{"compound": "SnCa₂Se₄", "space_group": "Cmmm, no. 65", "method": "DFT-PBEsol", "volume [Å^3/atom]": 28.0}
{"compound": "ordered KTa₀.₅Nb₀.₅O₃", "space_group": "Cm, no. 8", "system": "-1% uniaxial strain along [001]", "method": "DFT-PBEsol", "volume [Å^3/atom]": 12.7}
{"compound": "ordered PtS₀.₆Se₁.₂Te₀.₂", "space_group": "P3m1, no. 156", "system": "+0.75% biaxial strain in the (0001) plane", "method": "rev-vdW-DF2", "volume [Å^3/atom]": 20.1}
{"compound": "Ca2LuRuO6", "space_group": "P4/mmm", "method": "SevenNet-l3i5 (machine-learned potential)", "volume [Å^3/atom]": 13.5}
{"compound": "Mg2GaVO6", "space_group": "R3", "method": "TM", "volume [Å^3/atom]": 10.0}
{"compound": "C₆H₈N₂O₂", "space_group": "P2₁/c, no. 14", "method": "DFT (LDA)", "remark": "doubtful: it relaxed to a cell whose proportions differ from the given one's by over 8%", "volume [Å^3/atom]": 7.8, "experimental value": "volume = 9.13 Å³/atom (100 K, diffraction)"}
{"compound": "BaAu3Cu2", "space_group": "P6/mmm", "method": "DFT-r2SCAN", "volume [Å^3/atom]": 20.0}
{"compound": "Pt₈Ta", "space_group": "I4/mmm, no. 139", "method": "GFN1-xTB (tight binding)", "volume [Å^3/atom]": 16.6}
{"compound": "C₁₂H₄F₄Cl₂O₂", "space_group": "P1̄, no. 2", "system": "at 2 GPa", "method": "DFT (LDA)", "volume [Å^3/atom]": 9.9}
{"compound": "MoV₄Si₃C₈", "space_group": "P3m1, no. 156", "method": "DFT-PBEsol", "volume [Å^3/atom]": 11.1}
{"compound": "ferberite (WFeO₄)", "system": "+0.75% biaxial strain in the (001) plane", "method": "DFT-PBEsol", "volume [Å^3/atom]": 10.9, "experimental value": "unstrained WFeO4 (P2/c): volume = 11.26 Å³/atom (diffraction)"}
{"compound": "Pt₂Mo", "space_group": "Immm, no. 71", "system": "+1% biaxial strain in the (010) plane", "method": "SevenNet-l3i5 (machine-learned potential)", "volume [Å^3/atom]": 15.6, "experimental value": "unstrained Pt2Mo (Immm): volume = 14.77 Å³/atom (diffraction)"}